DFT results

## BeO (I4/m, #87)
MACE-MPA-0 (machine-learned potential) results
energy relative to the zinc blende structure: 95.26 meV/atom

## TiAgF6 (P-1)
HISS results
theoretical band gap: 3.86 eV

## Y10PN (P2/m), +2% biaxial strain in the (001) plane
r²SCAN results
longest distance from Y to its first shell of neighbours: 3.918 Å
strain normal to the (001) plane: -0.847 %

## CsRbLa₂O₄ (P6̄m2, #187), -1.5% (0001) biaxial strain
r²SCAN results
energy relative to the unstrained cell: 5.643 meV/atom
mean in-plane stress, positive in tension: -3.006 GPa

## K₂Pb₂S₃ (C2/m, #12)
HSE06 results
formation energy: -0.81 eV per atom

## Pd₂AuSn (Fm3̄m, #225)
v2-sregTM results
theoretical band gap: 0.00 eV

## L12 Fe₃Ge
HSE06 results
remark: doubtful
volume: 12.8 Å³ per atom
experiment: Fe3Ge (P63/mmc): volume = 12.21 Å³/atom (diffraction)

## CuZn3 (I4/mmm)
GGA-PBEsol results
phonon-limited resistivity at 300 K: 4.1 μΩ cm

## AlSn2GeC3N (Pm)
GGA-PBEsol results
highest zone-centre vibration of the computed cell: 715.5 cm⁻¹
energy of mixing from AlSn3C3N and AlGe3C3N in the Pm structure: 1.828 meV/atom

## Ti2N (P-3m1), +1.2% shear strain between [11-20] and [1-100]
GGA-PBEsol results
remark: without LO-TO splitting
highest zone-center phonon: 603 cm⁻¹

## Mg2ScTaO6 (R3), +1.5% biaxial strain in the (0001) plane
GGA-PBEsol results
lowest optical phonon at the zone centre (negative if imaginary): 187.7 cm⁻¹
mean electronic relative permittivity: 4.378
long-wavelength refractive index (mean over directions): 2.092
birefringence (extraordinary less ordinary index): -0.049

## Ti4AlC2S (P-6m2)
HSE06 results
theoretical band gap: 0.00 eV